Computed values

crystal, symmetry, system, method, remark, result, measured
AlSb, R-3m, at 8 GPa, LDA, -, electronic density of states near the Fermi level (within about 0.2 eV) 0.483 states/eV per atom; average Fermi velocity 14.60 10⁵ m/s, -
Na4NCl, P-6m2, -, rev-vdW-DF2, -, average volume per atom 19.6 Å3/atom, -
YAlO3, Imma, +2% biaxial strain in the (001) plane, PBEsol, -, average volume per atom 10.4 Å3/atom, unstrained YAlO3 (P63/mmc): volume 12.34 Å³/atom (diffraction)
GeSi2, P3m1, "ε = +2% along [0001], all other strain components zero", GFN1-xTB (tight binding), -, calculated E_gap 0.36 eV, -
AgRu, P4/mmm, -, SevenNet-0 (machine-learned potential), -, frequency of the lowest Γ-point optical mode (negative values denote imaginary frequencies) 87.53 1/cm, -
Cr8FeMg3O16, Cm, -, PBE+U, -, maximum atom-resolved spin moment 3.710 μB, -
Ag5Mg3Y2, Amm2, -, PET-MAD-S 1.6 (machine-learned potential), -, formation energy -0.08 eV atom⁻¹, -
CdI2-type hafnium disulfide, -, -, MS2, -, calculated min. direct gap 2.015 eV, -
Nb3Ta2TiN6, P3m1, under biaxial strain of -1.6% in the (0001) plane, r2SCAN, -, cell parameter a 2.894 angstrom; c-axis lattice parameter 17.19 angstrom; volumetric mass density 10.29 g/cm3; mean NN distance 2.194 angstrom; minimum distance from Ta to its nearest neighbors 2.186 angstrom; maximum distance from Ta to its first-shell neighbors 2.215 angstrom, -
ordered Hf0.5Zr0.5WMo, Imm2, 3 GPa, r2SCAN, -, electronic density of states near the Fermi level (within about 0.2 eV) 0.444 states/eV per atom, -
ordered In0.5Ga0.5S0.5Se0.5, -, freestanding sheet, BLYP, doubtful, valence band maximum below the vacuum level 5.80 eV, -
NbZrHf2O8, P-4m2, 1.5 GPa, PBE, -, average volume per atom 11.1 Å3/atom, -
ordered CdW0.5Mo0.5O4, P2, uniaxially strained by +1.2% along [001], PBEsol, doubtful, harmonic mean of the directional hole effective masses 1.072 m_0, -
GeSc4Te7, P-3m1, -, rVV10, -, calculated min. direct gap 1.026 eV, -
W4Co4Si7, I4/mmm, -, PBE, -, formation energy -0.36 eV atom⁻¹, -
SrZrB4C4, P4/m, -, PBEsol, -, cell parameter a 5.350 angstrom; c-axis lattice parameter 3.489 angstrom; volumetric mass density 4.491 g/cm3; mean NN distance 1.751 angstrom, -